{"formula": "GaBAsP", "sg": "No. 160", "case": "-0.75% uniaxial strain along [1-100]", "xc": "LDA", "remark": "without LO-TO splitting", "top zone-centre optical mode [1/cm]": 727}
{"formula": "Ce2SnO6", "sg": "No. 164", "xc": "GGA-PBEsol", "remark": "without LO-TO splitting", "top zone-centre optical mode [1/cm]": 508}
{"formula": "CuSc2Al3O8", "sg": "No. 1", "xc": "MACE-MPA-0 (machine-learned potential)", "remark": "doubtful; without LO-TO splitting", "top zone-centre optical mode [1/cm]": 706}
{"formula": "AlSb", "sg": "No. 166", "xc": "r²SCAN", "remark": "without LO-TO splitting", "top zone-centre optical mode [1/cm]": 170, "expt.": "AlSb (F-43m): highest zone-centre phonon = 319 cm⁻¹ (infrared reststrahlen reflectivity)"}
{"formula": "MgZn2S3", "sg": "No. 44", "xc": "LDA", "remark": "without LO-TO splitting", "top zone-centre optical mode [1/cm]": 373}
{"formula": "Ga3Li", "sg": "No. 221", "xc": "GGA-PBE", "remark": "without LO-TO splitting", "top zone-centre optical mode [1/cm]": 296}
{"formula": "Ca3NAs", "sg": "No. 221", "xc": "PBE+D3", "remark": "without LO-TO splitting", "top zone-centre optical mode [1/cm]": 363}
{"formula": "MoP", "sg": "No. 187", "xc": "MACE-MPA-0 (machine-learned potential)", "remark": "without LO-TO splitting", "top zone-centre optical mode [1/cm]": 229, "expt.": "highest zone-centre phonon = 409 cm⁻¹ (single crystal, Raman at room temperature)"}
{"formula": "VMoNbO6", "sg": "No. 8", "xc": "PET-OMat-S (machine-learned potential)", "remark": "without LO-TO splitting", "top zone-centre optical mode [1/cm]": 705}
{"formula": "InGaO3", "sg": "No. 161", "xc": "r²SCAN", "remark": "without LO-TO splitting", "top zone-centre optical mode [1/cm]": 657}
{"formula": "anatase-type SnO2", "xc": "rigid-ion Morse (force field)", "remark": "without LO-TO splitting", "top zone-centre optical mode [1/cm]": 772, "expt.": "SnO2 (P42/mnm): highest zone-centre phonon = 781 cm⁻¹ (Raman)"}
{"formula": "Cu4In3GaO8", "sg": "No. 10", "xc": "MACE-MPA-0 (machine-learned potential)", "remark": "without LO-TO splitting", "top zone-centre optical mode [1/cm]": 650}
{"formula": "Ni3AuSn2", "sg": "No. 164", "xc": "MACE-MPA-0 (machine-learned potential)", "remark": "without LO-TO splitting", "top zone-centre optical mode [1/cm]": 187}
{"formula": "hexagonal K3Sb", "case": "at 3 GPa", "xc": "r²SCAN", "remark": "without LO-TO splitting", "top zone-centre optical mode [1/cm]": 167}
{"formula": "FePb2TaO6", "sg": "No. 225", "xc": "PET-OMat-S (machine-learned potential)", "remark": "not the ground state; without LO-TO splitting", "top zone-centre optical mode [1/cm]": 810}
{"formula": "WSiC2", "sg": "No. 115", "xc": "GGA-PBE", "remark": "without LO-TO splitting", "top zone-centre optical mode [1/cm]": 700}